According to r2SCAN+D3(BJ), the hafnium zirconium vanadium selenide HfZrV2Se8 [C2/m, no. 12] has an average volume per atom of 22.9 A^3/atom. At the MACE-MPA-0 (machine-learned potential) level, intermetallic Cr8Co [I4/mmm, no. 139] shows an average volume per atom of 11.7 A^3/atom. Experimentally, Cu2NiSn (Fm-3m) has a volume of 13.26 Å³/atom (diffraction). At the r²SCAN level, intermetallic Cu2NiSn [P4/nmm, no. 129] shows an average volume per atom of 13.5 A^3/atom. According to r²SCAN, Ba4Sr4Ca5 [I4/m] has an average volume per atom of 54.1 A^3/atom. At the SG4 level, the niobium vanadium germanide Nb2VGe6 [C222, no. 21] shows an average volume per atom of 15.3 A^3/atom. At the MACE-MPA-0 (machine-learned potential) level, the vanadium iron nitride V3FeN [Cmcm, no. 63] shows an average volume per atom of 10.9 A^3/atom. According to PET-OMat-S (machine-learned potential), K4Cs2I5Br [Amm2, no. 38] has an average volume per atom of 50.7 A^3/atom. At the GGA-PBEsol level, intermetallic Ti2Co2In [P4/mbm, no. 127] shows an average volume per atom of 14.2 A^3/atom. According to r²SCAN, PdRb2Cl3I [Amm2, no. 38] has an average volume per atom of 35.0 A^3/atom. According to r²SCAN, Cu2CoRhAl7 [C2] has an average volume per atom of 13.7 A^3/atom. According to r²SCAN, Mg2La2ZnCdIn2 [P-4m2] has an average volume per atom of 25.3 A^3/atom. According to GGA-PBEsol, intermetallic Y5IrZn4 [P4/mmm, no. 123] has an average volume per atom of 21.3 A^3/atom. At the r2SCAN+SOC level, intermetallic PtAuCuIn [I-4m2, no. 119] shows an average volume per atom of 16.0 A^3/atom. At the PET-OMAD-S (machine-learned potential) level, Ca7SrN4H4 [R3m, no. 160] shows an average volume per atom of 15.9 A^3/atom. Measurements on Cu (Fm-3m) find a volume of 11.50 Å³/atom (diffraction). At the PET-MAD-S 1.6 (machine-learned potential) level, hcp Cu [P63/mmc] shows an average volume per atom of 11.5 A^3/atom. According to r²SCAN, intermetallic Rh3Pt [P4/mmm, no. 123] has an average volume per atom of 14.2 A^3/atom. In experiments on Ba3SiO5 (I4/mcm), the volume is 16.62 Å³/atom (diffraction). According to r2SCAN+D3(BJ), Ba3SiO5 [P-43m, no. 215] has an average volume per atom of 18.2 A^3/atom. When MgSO4 (Pnma) is measured, the volume is 11.35 Å³/atom (293 K, diffraction). According to GGA-PBEsol, MgSO4 [I-4, no. 82] has an average volume per atom of 17.3 A^3/atom. According to HSE12s, intermetallic Nb5Fe [C2/m, no. 12] (remark: doubtful) has an average volume per atom of 17.4 A^3/atom. According to PET-OMat-S (machine-learned potential), the vanadium tin germanide V3SnGe5 [C2, no. 5] has an average volume per atom of 15.7 A^3/atom. At the GGA-PBEsol level, intermetallic Ag3Pd2Sn [C2, no. 5] shows an average volume per atom of 16.6 A^3/atom. According to MACE-MPA-0 (machine-learned potential), AuSn4Sb2 [C2/m] has an average volume per atom of 30.0 A^3/atom. At the HSE level, the lead cadmium telluride Pb2CdTe3 [Immm, no. 71] shows an average volume per atom of 32.4 A^3/atom. At the r²SCAN level, intermetallic Ba4Ca8Al3Pb [Cm, no. 8] shows an average volume per atom of 40.3 A^3/atom.